First-principles data

MgZn2WN4 in I-42m, antimony on the magnesium site (Sb_{Mg}), 1 of 5 replaced
functional: hybrid DFT (HSE06)
computed largest E_g near the Fermi energy: 1.202 eV
computed E_LUMO − E_HOMO: 0.993 eV
total spin magnetic moment of the cell: 1 μB
maximum site-projected spin moment: 0.176 μB

HgZn4Te5 in R3m
functional: Stillinger-Weber (force field)
C44: 16.23 GPa
isotropic Poisson ratio (VRH): 0.333
longitudinal wave velocity of the polycrystalline aggregate: 3.464 km s⁻¹
v_t (polycrystal): 1.735 km s⁻¹
θ_D from elastic constants: 187.8 K

Ir2Rh3 in P21/m, (010) surface, 3.8 Å thick
functional: hybrid DFT (HSE06)
DOS within ~0.2 eV of E_F: 1.112 states/eV per atom

cubic AlN in F-43m
functional: hybrid DFT (HSE06)
longitudinal wave velocity of the polycrystalline aggregate: 10.85 km s⁻¹
v_t (polycrystal): 6.304 km s⁻¹
θ_D from elastic constants: 954.1 K
lab value: AlN (P63mc): transverse speed of sound 6.27 km/s (ceramic, hot pressed, 1% porosity); AlN (wurtzite, P63mc): longitudinal speed of sound 10.127 km/s, Debye temperature 962 K (for T < 300 K)

Rb2MgMnF6 in P4/mmm, zinc on the magnesium site (Zn_{Mg}), 1 of 4 replaced
functional: hybrid DFT (HSE06)
remark: not the ground state; doubtful: it includes the strain energy of another functional's geometry
ΔE_sub: 3.47 eV

Ca2MgAu in P4/mmm, neutral Mg vacancy, 32-atom cell, from the pure elements
functional: PET-OMAD-S (machine-learned potential)
defect formation enthalpy ΔH_f: 0.56 eV

Hf2ZrSiC4 in P3m1, (11-20) surface, 8.7 Å thick
functional: hybrid DFT (HSE06)
computed VBM–CBM gap: 1.50 eV

BaFeSi3 in I4mm, (100) surface, 8.5 Å thick
functional: HISS
remark: doubtful
work function Φ: 3.14 eV

MgCd4Se5, (010) surface slab, film thickness ~9 Å, {110}-oriented with respect to the parent cubic axes
functional: HISS
electron affinity: 3.84 eV

Ag2CdSiTe4 in I-42m, (100) surface, 12.5 Å thick
functional: DFT-PBEsol
ionisation energy: 5.42 eV

TaNbRu5Co in P4/mmm, iron on the cobalt site (Fe_{Co}), 1 of 4 replaced
functional: DFT (r2SCAN)
remark: doubtful
total spin magnetic moment of the cell: 11.16 μB

Ba2AgCu3As4 in P-4m2, neutral antisite arsenic on the copper sublattice (As_{Cu}) (5-fold site), supercell size: 30 atoms
functional: SOGGA
DOS within ~0.4 eV of E_F: 0.344 states/eV per atom

V, (0001) surface slab, ≈11-Å-thick layer
functional: DFT (r2SCAN)
DOS within ~0.2 eV of E_F: 1.458 states/eV per atom

cubic MgO2, scandium on the magnesium site (Sc_{Mg}), 1 of 16 replaced
functional: mBJ
computed largest E_g near the Fermi energy: 4.809 eV
computed E_LUMO − E_HOMO: 0.000 eV
lab value: MgO2 (Pa-3): optical gap 4.41 eV (nanostructure, UV-Vis absorption)

Ca4Zn3In in I4/mmm, neutral calcium vacancy (V_{Ca}), supercell size: 32 atoms
functional: DFT (r2SCAN)
remark: doubtful
DOS within ~0.4 eV of E_F: 0.601 states/eV per atom

Zn4S2SeTe in P-4m2, neutral sulfur vacancy (V_{S}), 32-atom cell, chemical potentials of the pure elements
functional: r2SCAN+rVV10
defect formation enthalpy ΔH_f: 3.95 eV